How well do first-principles methods describe tapiolite FeTa2O6?

Lattice constant c. In the lab it is 9.228 Å (tapiolite (trirutile)). Calculations give 9.137 Å with GGA-PBE, 9.02 Å with GGA-PBEsol, 9.148 Å with r²SCAN and 9.277 Å with PBE+U.

Density. Measurements give 8.17 g/cm³ (tapiolite (trirutile), calculated from X-ray cell) and 7.9 g/cm³ (tapiolite, 298 K). Calculations give 8.15 g/cm³ with r2SCAN+U, 8.21 g/cm³ with r2SCAN+U+rVV10, 8.282 g/cm³ with GGA-PBEsol, 8.21 g/cm³ with r²SCAN, 8.02 g/cm³ with GGA-PBE and 8.28 g/cm³ with r2SCAN+rVV10.

Lattice constant a. In the lab it is 4.754 Å (tapiolite (trirutile)), 4.749 Å (diffraction) and 4.75 Å (tapiolite). Calculations give 4.833 Å with GGA-PBE, 4.823 Å with PBE+U, 4.774 Å with r²SCAN and 4.779 Å with GGA-PBEsol.

Volume. In the lab it is 11.52 Å³/atom (diffraction) and 11.58 Å³/atom (diffraction). Calculations give 11.45 Å³/atom with r2SCAN+rVV10, 11.81 Å³/atom with GGA-PBE, 11.63 Å³/atom with r2SCAN+U, 12.11 Å³/atom with MACE-MPA-0 (machine-learned potential), 11.54 Å³/atom with r2SCAN+U+rVV10, 11.99 Å³/atom with PBE+U, 11.54 Å³/atom with r²SCAN, 11.44 Å³/atom with GGA-PBEsol and 12 Å³/atom with PET-OMat-S (machine-learned potential).

Curie-Weiss temperature. Experiment gives -8.3 K (roughly, from the magnetic susceptibility, on a single crystal). Calculations give -5.8 K with r2SCAN+U.